{"compound": "intermetallic IrNi5Zn6", "space_group": "Cmmm", "method": "PET-OMat-S (machine-learned potential)", "formation energy [eV/atom]": -0.24}
{"compound": "strontium iridium oxide (Sr4Ir2O9)", "space_group": "P-3m1", "method": "MACE-MPA-0 (machine-learned potential)", "formation energy [eV/atom]": -2.01}
{"compound": "Cd4ZnSe5", "space_group": "R3m", "method": "LDA", "remark": "doubtful: it includes the strain energy of another functional's geometry", "formation energy [eV/atom]": -0.53}
{"compound": "intermetallic SrNiCu2", "space_group": "R-3m", "method": "MACE-MPA-0 (machine-learned potential)", "formation energy [eV/atom]": -0.06}
{"compound": "BiGeTe3", "space_group": "P-31m", "system": "two-dimensional crystal, number of layers: 1", "method": "r2SCAN+D3(BJ)-ATM", "formation energy [eV/atom]": -0.12}
{"compound": "zirconium niobium ruthenium carbide (ZrNbRuC)", "space_group": "P-6m2", "method": "MACE-MPA-0 (machine-learned potential)", "formation energy [eV/atom]": -0.43}
{"compound": "intermetallic CaPtGa2", "space_group": "Cmcm", "method": "r2SCAN", "formation energy [eV/atom]": -0.85}
{"compound": "Na2LaSbTe4", "space_group": "P2/m", "method": "PET-OMAD-S (machine-learned potential)", "formation energy [eV/atom]": -0.82}
{"compound": "ordered Cu2Hf0.5Zr0.5Te3", "space_group": "Cm", "method": "r2SCAN", "remark": "doubtful: it includes the strain energy of another functional's geometry", "formation energy [eV/atom]": -0.58}
{"compound": "Cd2SnO4 (dicadmium stannate)", "space_group": "Pbam", "method": "r2SCAN", "formation energy [eV/atom]": -1.55}
{"compound": "V2RhPt3", "space_group": "Pmm2", "method": "SG4", "remark": "doubtful: it includes the strain energy of another functional's geometry", "formation energy [eV/atom]": -0.51}
{"compound": "AsTe2Tl", "space_group": "R3m", "method": "PET-OMat-S (machine-learned potential)", "formation energy [eV/atom]": -0.13}
{"compound": "Cu2GeSe3 (copper germanium selenide)", "space_group": "Cmc2_1", "experiment": "Cu2GeSe3 (Cc): formation enthalpy -173.9 kJ/mol (powder, 298 K, EMF with a solid Cu+ electrolyte)", "method": "r2SCAN", "formation energy [eV/atom]": -0.28}
{"compound": "niobium tungsten palladium silicide (NbWPd2Si2)", "space_group": "P2_1/m", "method": "r2SCAN+SOC", "remark": "doubtful: it includes the strain energy of another functional's geometry", "formation energy [eV/atom]": -0.45}
{"compound": "francium gold selenide (FrAuSe)", "space_group": "Cmcm", "method": "PET-MAD-S 1.6 (machine-learned potential)", "remark": "doubtful: it relaxed to a cell whose proportions differ from the given one's by over 8%", "formation energy [eV/atom]": -0.84}
{"compound": "CuSc6SeTe", "space_group": "P-6", "method": "LDA", "remark": "doubtful: it includes the strain energy of another functional's geometry", "formation energy [eV/atom]": -0.73}
{"compound": "intermetallic CoNi2Au6Ga6", "space_group": "R3", "method": "HSE06", "remark": "doubtful: it includes the strain energy of another functional's geometry", "formation energy [eV/atom]": -0.08}
{"compound": "ordered RhAl1.5In1.5", "space_group": "Pmc2_1", "method": "optPBE-vdW", "formation energy [eV/atom]": -0.38}
{"compound": "intermetallic CaY2Ru", "space_group": "P4/mmm", "method": "rev-vdW-DF2", "remark": "doubtful: it includes the strain energy of another functional's geometry", "formation energy [eV/atom]": -0.19}
{"compound": "C3Si5", "space_group": "I-42m", "method": "r2SCAN", "formation energy [eV/atom]": 0.04}
{"compound": "intermetallic VCrFe", "space_group": "P4/nmm", "method": "r2SCAN", "remark": "doubtful: it includes the strain energy of another functional's geometry", "formation energy [eV/atom]": 0.04}
{"compound": "intermetallic NbW3", "space_group": "Fm-3m", "method": "MS-PBEl", "remark": "doubtful: it includes the strain energy of another functional's geometry", "formation energy [eV/atom]": -0.07}
{"compound": "LaFeCN", "space_group": "P4/nmm", "method": "PBEsol", "formation energy [eV/atom]": -0.68}
{"compound": "Ag2GeO3 (silver metagermanate)", "space_group": "Cmc2_1", "method": "MS-PBEl", "remark": "doubtful: it includes the strain energy of another functional's geometry", "formation energy [eV/atom]": -0.76}